Calculated properties

1. alpha-strontium disilicide (001), thickness t = 6.6 Å: HSE06 work function Φ 3.53 eV
2. orthorhombic NiGe (Pnma), (100) surface, 7.9 Å film: PBE work function Φ 4.67 eV
3. NbCrN (niobium chromium nitride) (P4/nmm, No. 129), (100) facet, thickness t = 4.5 Å: RPBE (remark: doubtful) work function Φ 3.57 eV
4. PdSb2 (Pa-3), (001) surface, 9.7 Å film: PBEsol work function Φ 4.33 eV
5. CoPdGe2 (cobalt palladium germanide) (Pmn2_1, No. 31), (100) facet, thickness t = 5.1 Å: PBE work function Φ 4.48 eV
6. niobium metal (Nb), (110) facet, thickness t = 4.7 Å: PBE work function Φ 4.42 eV; vs measured: work function 4.33 eV ((110) face, photoelectric)
7. Mo-Co-Ni compound Mo2Co2Ni (I4/mmm, No. 139), (110) facet, thickness t = 3.7 Å: PBEsol work function Φ 4.51 eV
8. tantalum diselenide (TaSe2) (P6_3/mmc, No. 194), 2D sheet, N = 4 layers: PBE+D3(BJ) work function Φ 5.41 eV; vs measured: TaSe2 (P63/mmc): work function 5.5 eV (film, 4 layers, in-situ ultraviolet photoemission)
9. hexagonal NiSe (P63/mmc), (10-10) surface, 15.8 Å film: r2SCAN+rVV10 work function Φ 5.24 eV
10. orthorhombic Ni3Sn2 (001), thickness t = 8.2 Å: PW91 work function Φ 4.44 eV
11. Ge1 Mo1 Si1 (110) (I4mm, No. 107), thickness t = 7.0 Å: optB88-vdW work function Φ 4.38 eV
12. Sn4Ge3 (tin germanide) (C2/m, No. 12), (001) facet, thickness t = 18.4 Å: optB88-vdW work function Φ 4.21 eV
13. orthorhombic distrontium silicide (010), thickness t = 7.7 Å: PBE work function Φ 2.71 eV
14. TiRuO4 (titanium ruthenium oxide) (Cmmm, No. 65), (100) facet, thickness t = 12.9 Å: WC work function Φ 5.84 eV
15. W-Mo compound WMo5 (P2/m, No. 10), (100) facet, thickness t = 8.1 Å: PBEsol work function Φ 4.14 eV
16. Ta2NbN3 (tantalum niobium nitride) (Ima2, No. 46), (010) facet, thickness t = 8.9 Å: PBE work function Φ 4.57 eV
17. Hf-Zr compound HfZr (R-3m, No. 166), (10-10) facet, thickness t = 6.3 Å: PBE work function Φ 3.12 eV
18. bcc iron (001) (Im-3m, No. 229), thickness t = 9.9 Å: PBE work function Φ 3.90 eV; vs measured: work function 4.4 eV ((001) face, approximate value)
19. TiNbGe4 (F222), (110) surface, 6.5 Å film: PBE work function Φ 4.47 eV
20. TiNbSi2 (Cmmm), (010) surface, 4.5 Å film: WC work function Φ 3.46 eV
21. Cr-In compound Cr2In (I4/mmm, No. 139), (110) facet, thickness t = 8.5 Å: PBEsol work function Φ 4.70 eV
22. molybdenum diselenide (MoSe2) (P2_1/m, No. 11), 2D sheet, N = 2 layers: vdW-DF (remark: doubtful: the result may have an error that comes from the set-up or the analysis) work function Φ 5.21 eV; vs measured: MoSe2 (phase not stated): work function 4.3 eV (n-type, exfoliated monolayer on graphene/SiC, Kelvin probe microscopy)
23. NbMoSe4 (niobium molybdenum selenide) (Cm, No. 8), 2D sheet, N = 2 layers: r2SCAN+D3(BJ) work function Φ 5.70 eV
24. TiNiGe2 (titanium nickel germanide) (Pmn2_1, No. 31), (100) facet, thickness t = 5.8 Å: r²SCAN work function Φ 4.56 eV